We ran r²SCAN on Sr (space group Fm-3m) (no spin) and found that its volume is 57 Å³ per atom. Experimentally, Sr (Fm-3m) has a volume of 56.32 Å³/atom (diffraction).
We ran r2SCAN+rVV10 on the (103) surface of Th2N2Te (space group I4/mmm) and found that its surface energy is 1.1 J/m².